Computed values

* W3Se2Te4 (P-6m2), +1% biaxial strain in the (0001) plane: N12-SX theoretical lowest direct bandgap 0.553 eV
* tetragonal Ag-Cu-Bi compound AgCuBi (I4/mmm, tetragonal), uniaxial strain ∥ [100]: -2.4%: DFT (PBEsol) cell volume per atom 19.3 Å^3/atom
* cubic palladium silicide Pd3Si (Pm-3m, cubic), at the lattice parameters of Ni3Si: rev-vdW-DF2 electronic DOS in a window of about ±0.2 eV centered on the Fermi energy 0.258 states/eV per atom, Fermi-surface average of v_F 3.263 10⁵ m/s, arithmetic mean of the Voigt and Reuss shear moduli 212.0 GPa, VRH Young's modulus 579.0 GPa, elastic stiffness coefficient c11 889.4 GPa, elastic stiffness coefficient c12 631.1 GPa
* PbGe2Se2Te (P3m1): r2SCAN0 theoretical lowest direct bandgap 1.718 eV
* trigonal C6Si2Ta3Ti (P3m1, trigonal): MACE-MPA-0 (machine-learned potential) cell volume per atom 12.7 Å^3/atom
* orthorhombic barium palladium sulfide BaPdS2 (Cmcm, orthorhombic), (001) plane strained biaxially by -3%, remaining dimensions unchanged: TASK electron band mass 0.64 m0
* tetragonal Mn-Fe-Al compound MnFe2Al (P4/mmm, tetragonal), at the lattice parameters of MnFe2Ga: HISS electronic DOS in a window of about ±0.2 eV centered on the Fermi energy 0.319 states/eV per atom, spin polarization near the Fermi level -17.71 %, highest spin magnetic moment among all atomic sites 4.048 Bohr magnetons
* C11H8BrN3O (P-1): DFT-LDA (remark: doubtful) harmonic mean of the directional hole effective masses 2.722 m0
* CuPt4Ni3 (I4/mmm): BEEF-vdW electronic DOS in a window of about ±0.2 eV centered on the Fermi energy 1.192 states/eV per atom, spin polarization near the Fermi level -48.84 %, highest spin magnetic moment among all atomic sites 0.790 Bohr magnetons
* wolframite-type nickel molybdate, -3% biaxial strain parallel to (001): PBEsol+U highest spin magnetic moment among all atomic sites 1.759 Bohr magnetons; vs expt.: unstrained NiMoO4 (C2/m): ordered moment = 1.62 μB (for Ni, 1.5 K, neutron powder diffraction)
* kotulskite (palladium monotelluride): DFT (PBEsol) electronic DOS in a window of about ±0.2 eV centered on the Fermi energy 0.508 states/eV per atom, Fermi-surface average of v_F 5.910 10⁵ m/s, arithmetic mean of the Voigt and Reuss shear moduli 23.76 GPa, VRH Young's modulus 66.75 GPa, elastic stiffness coefficient c11 152.5 GPa, elastic stiffness coefficient c12 114.9 GPa
* Sc2NbSb (Ama2): PET-OMAD-S (machine-learned potential) incompressibility 88 GPa